1. Co4Pt2Ni (C2/m): EAM (force field) volume 12.1 Å³ per atom
2. ordered Mg$_{0.25}$Zn$_{0.75}$O (R3m): PBEsol volume 11.9 Å³ per atom
3. cubic GaP: PBEsol volume 20.1 Å³ per atom; vs measured: volume 20.24 Å³/atom (diffraction)
4. YFe2Si2 (I4/mmm): SevenNet-l3i5 (machine-learned potential) volume 15.0 Å³ per atom
5. TaNbCN (Cm): PBE volume 11.2 Å³ per atom
6. CuPt (P4/mmm): LAK volume 14.2 Å³ per atom
7. Ag$_4$BC$_3$ (P-6m2): r2SCAN volume 13.8 Å³ per atom
8. ordered Mg2AsBr0.5Cl0.5 (No. 10): PBE volume 22.7 Å³ per atom